Simulation summary

HSE06 gives BaNa₂HfSe₄ [I4̄2m, No. 121] a V/N of 30 A^3/atom.
r2SCAN gives ScGa₃N₄ [P4̄3m, No. 215] a V/N of 12 A^3/atom.
MACE-MPA-0 (machine-learned potential) predicts that Hf₂TiNi₄Ge₄ [Immm, No. 71] (+0.8% axial strain in the [010] direction) has a V/N of 15 A^3/atom.
Stillinger-Weber (force field) gives HgZnSe₂ [P1, No. 1] (Cm-ordered, unlike-pair fraction 58%) a V/N of 25 A^3/atom.
SevenNet-0 (machine-learned potential) predicts that Ir₇Ga [Fm3̄m, No. 225] has a V/N of 15 A^3/atom.
PET-MAD-S 1.6 (machine-learned potential) predicts that Sr₂Zn₃Ga₄Si [P4̄m2, No. 115] (+1.6% (001) biaxial strain) has a V/N of 20 A^3/atom.
In the lab, BaGe6 (Cmcm) shows a volume of 22.73 Å³/atom (293 K, diffraction). PBEsol predicts that BaGe₆ [Cmcm, No. 63] has a V/N of 23 A^3/atom.
PBEsol gives KSiN5O2 [P21/c] a V/N of 16 A^3/atom.
PBEsol gives K₃In₂Br₅ [I4/mmm, No. 139] a V/N of 35 A^3/atom.
r2SCAN gives TaTiSi [P6̄2m, No. 189] a V/N of 16 A^3/atom.
r2SCAN predicts that Bi2Si3O9 [P63/m] (at 4 GPa) has a V/N of 13 A^3/atom.
PET-OMat-S (machine-learned potential) predicts that Sc₃InN₄ [Pm3̄m, No. 221] (+2% (001) biaxial strain) has a V/N of 12 A^3/atom.
PBEsol predicts that CsInSnF6 [P312] has a V/N of 23 A^3/atom.
When ZrTe (P-6m2) is measured, the volume is 23.68 Å³/atom (diffraction). vdW-DF-cx predicts that ZrTe [Fm3̄m, No. 225] has a V/N of 25 A^3/atom.
Experiment gives C2H6O6 (P21/c) at ambient pressure a volume of 8.73 Å³/atom (100 K, diffraction). HSE06+D3 predicts that C₂H₆O₆ [P2₁/c, No. 14] (at a pressure of 6 GPa) has a V/N of 7 A^3/atom.
r2SCAN predicts that Ni3In2Bi [P-6m2] has a V/N of 18 A^3/atom.